Computed values

- CdMg₂O₃ (cadmium magnesium oxide) (space group I4̄m2): PBE mean atomic volume 14 Å³ per atom
- zinc-blende CdSe (space group F-43m), +1.5% biaxial strain in the (111) plane: r²SCAN mean atomic volume 29 Å³ per atom [experiment: unstrained CdSe (P63mc): volume = 28.05 Å³/atom (diffraction)]
- PbCaSb₄O₁₂ (space group P3̄1m): MACE-MPA-0 (machine-learned potential) mean atomic volume 15 Å³ per atom
- In4AlP2Sb3 (space group Imm2), -1% biaxial strain in the (001) plane: LDA mean atomic volume 29 Å³ per atom
- pyrochlore Y₂Mn₂O₇, spins ferromagnetic: PBEsol mean atomic volume 11 Å³ per atom [experiment: Y2Mn2O7 (Fd-3m): volume = 11.06 Å³/atom (298 K, diffraction)]
- fcc scandium dihydride: PET-OMAD-S (machine-learned potential) mean atomic volume 9 Å³ per atom [experiment: volume = 9.12 Å³/atom (diffraction)]
- PbSnBr2I2 (space group R3m): rev-vdW-DF2 mean atomic volume 38 Å³ per atom
- CaCdC₂O₆ (space group R3̄): PBEsol mean atomic volume 12 Å³ per atom